First-principles data

compound & space group & system & method & remark & maximum zone-center phonon frequency (no LO-TO splitting) [cm-1] & measured \\
\hline
rock-salt zirconium carbide & #225 & at 15 GPa & PBEsol & without LO-TO splitting & 491 & ZrC (Fm-3m) at ambient pressure: zone-centre TO phonon = 13 THz (zone-centre optical mode, TO and LO not distinguished) \\
RbYOTe & #25 & -0.75% biaxial strain in the (001) plane & PET-OMat-S+D3(BJ) (machine-learned potential) & without LO-TO splitting & 396 & - \\
rutile MgF2 & P42/mnm & +2% biaxial strain in the (001) plane, other dimensions held & PBE & without LO-TO splitting & 463 & unstrained MgF2 (P42/mnm): highest zone-centre phonon = 515 cm⁻¹ (polarized Raman scattering at room temperature) \\
Cd4Mg2S3Se3 & #156 & - & PET-OMat-S (machine-learned potential) & without LO-TO splitting & 345 & - \\
orthorhombic BaBr2 & Pnma & - & PBEsol+D3 & without LO-TO splitting & 141 & - \\
β-Pd3Mg & #221 & - & revPBE & without LO-TO splitting & 258 & - \\
Au3Cd & #221 & at 12 GPa & PET-OMAD-S (machine-learned potential) & without LO-TO splitting & 179 & - \\
rock-salt niobium carbide & #225 & - & PBE & without LO-TO splitting & 517 & zone-centre TO phonon = 17 THz, or 567 cm⁻¹ (zone-centre optical mode, TO and LO not distinguished) \\
Al2NP & #156 & - & AM05 & without LO-TO splitting & 642 & - \\
PtIr7Ge7Si & #8 & - & MACE-MPA-0 (machine-learned potential) & without LO-TO splitting & 384 & - \\
YInO3 & R32 & - & PBE & without LO-TO splitting & 560 & YInO3 (P63cm): highest zone-centre phonon = 611 cm⁻¹ (powder, 295 K, Raman) \\
PdNiSi4 & #166 & - & PET-OMat-S (machine-learned potential) & doubtful: it relaxed to a cell whose proportions differ from the given one's by over 8%; without LO-TO splitting & 336 & - \\